Calculated properties

cubic germanium(II) telluride (space group Fm-3m); DFT (PBEsol); volume: 25.7 Å³ per atom [expt.: volume 27.27 Å³/atom (diffraction)]
TiAu2 (001) (space group I4/mmm), 16.9 Å slab; DFT (LDA) (remark: doubtful: it includes the strain energy of another functional's geometry); surface energy: 2.14 J/m²
InGaO3 (space group P63/mmc), Cd substituting for Ga, 1 in 6; HSEsol; calculated widest gap near the Fermi level: 1.935 eV; calculated gap between filled and empty levels: 0.750 eV; net spin moment of the cell: 1 μB; largest spin moment on one atom: 0.238 μB [expt.: undoped InGaO3 (β-Ga2O3 type, C2/m): band gap 3.3 eV (approximate)]
PbSiC2 (space group P3m1); DFT (PBE); lattice constant a: 3.407 Å; lattice constant c: 5.710 Å; density: 7.503 g/cm³; mean distance to the nearest neighbour: 1.987 Å; mean distance from Si to its 4 nearest neighbours: 1.996 Å
GeTiO4 (100) (space group Cmmm), 6.5 Å slab; DFT (LDA); ionization potential: 8.08 eV
wurtzite gallium monoarsenide (10-10) (space group P63mc), 7.0 Å slab; DFT (r2SCAN); ionization potential: 5.20 eV [expt.: GaAs (F-43m): ionisation energy 5.56 eV]
laffittite (AgHgAsS3); DFT (PBEsol); calculated widest gap near the Fermi level: 1.104 eV; calculated gap between filled and empty levels: 1.104 eV [expt.: band gap 1.9 eV (powder)]
Bi2AsSbSe3Te3, 2D form; hybrid DFT (HSE06) (remark: doubtful); electron affinity: 4.58 eV
CdI2-type hafnium(IV) selenide, 2D form, 2 ML; hybrid DFT (HSE06); calculated smallest direct gap: 2.206 eV [expt.: bulk HfSe2 (1T, P-3m1): smallest direct gap 2.02 eV (reflectivity)]
hafnium germanate (HfGeO4) (space group Cmmm), (100) facet, 6.5 Å slab; DFT (LDA); calculated band gap: 1.82 eV
trigonal tellurium (10-11), 19.2 Å slab; DFT (PBEsol); surface energy: 0.30 J/m²
Ru4GeSi3 (space group R3), neutral Ru monovacancy (V_Ru) (next to 1 Ge, 6 Ru and 6 Si), 32-atom simulation cell, with respect to the elemental phases; r2SCAN+rVV10 (remark: doubtful: it includes the strain energy of another functional's geometry); formation energy: 1.59 eV
WMoS2Se2 (space group Cm), sheet, 2 layers; HSE06@PBE; calculated smallest direct gap: 2.079 eV [expt.: WMoS2Se2 (alloy, P63/mmc): optical gap 1.74 eV (nanostructure, UV-Vis absorbance)]
Ni3Al4 (001) (space group C2/m), 13.6 Å slab; DFT (PBEsol); work function: 4.45 eV
CSi5 (space group P-6m2), neutral C monovacancy (V_C), 36-atom simulation cell, C-rich chemical potentials; DFT (r2SCAN) (remark: doubtful: a label or description may not fit the structure that was computed); formation energy: -0.14 eV
iron diantimonide (FeSb2) (space group Pnnm), (010) facet, 16.1 Å slab; DFT (PBEsol) (remark: doubtful); work function: 4.69 eV
Fe2Co3Ni3 (space group P-4m2), Al replacing Co (Al_Co) (next to 4 Co, 4 Fe and 4 Ni), with 8.33% aluminum; DFT (PBEsol); lattice constant a: 3.522 Å; lattice constant c: 6.855 Å; mean distance from the doped site to its 12 nearest neighbours: 2.503 Å; change in volume per atom: 0.668 %
NiAs-type chromium(II) telluride (11-20), 6.1 Å slab; DFT (r2SCAN); work function: 4.29 eV
Ni2Cu5 (100) (space group C2/m), 4.1 Å slab; MEAM (force field); surface energy: 1.42 J/m²
Zr3CN2 (space group P-3m1), neutral Zr vacancy (next to 3 C and 3 N), 24-atom cell, from the pure elements; DFT (LDA) (remark: doubtful: it includes the strain energy of another functional's geometry); formation energy: 6.11 eV
HfTiSi4 (space group Amm2); DFT (PBE); formation energy: -0.56 eV per atom
TaNbCo4 (space group F-43m), Ti replacing Ta (Ti_Ta), 1 out of 4; DFT (PBEsol); lattice constant a: 6.626 Å; mean distance from the doped site to its 16 nearest neighbours: 2.768 Å; change in volume per atom: -0.475 %
PbBr2 (space group Cmce); HSE06@PBE; calculated band gap: 3.27 eV [expt.: PbBr2 (Pnma): band gap 4.1 eV (8 K, two-photon excitation spectroscopy)]
TiZrCN (space group R3m), Hf replacing Zr (Hf_Zr), 1 out of 7; WC (remark: doubtful: it includes the strain energy of another functional's geometry); substitution energy: -0.16 eV
NbMoS3Se (space group P3m1), As replacing Se (As_Se), 1 out of 4; GFN1-xTB (tight binding) (remark: doubtful: it relaxed to a cell whose proportions differ from the given one's by over 8%); density of states within about 0.4 eV of the Fermi level: 0.598 states/eV per atom
Si5GeN8 (space group Pm), O replacing N (O_N) (site 3 of 8), 1 out of 16; RPBE+D3 (remark: doubtful: it includes the strain energy of another functional's geometry); substitution energy: 0.19 eV
SnZnSe2 (space group R3m), 2D form, thickness 1 layer; PBE+D3(BJ); formation energy: -0.32 eV per atom
In3AsSb2 (010) (space group Imm2), 13.5 Å slab; DFT (PBE); surface energy: 0.35 J/m²
HfO2 (space group P42/nmc); DFT (r2SCAN); formation energy: -3.75 eV per atom [expt.: HfO2 (monoclinic, P21/c): formation enthalpy -1140 kJ/mol (298 K)]
InAlPSb (11-20) (space group R3m), 10.5 Å slab; DFT (r2SCAN); electron affinity: 4.34 eV
Zn3CdTe2Se2 (space group Cmm2), Ga replacing Cd (Ga_Cd), 1 out of 4; DFT (r2SCAN); lattice constant a: 8.431 Å; lattice constant b: 8.598 Å; lattice constant c: 5.958 Å; change in volume per atom: -0.341 %
lanthanum hexaboride (LaB6) (space group Pm-3m); DFT (LDA); density of states within about 0.2 eV of the Fermi level: 0.130 states/eV per atom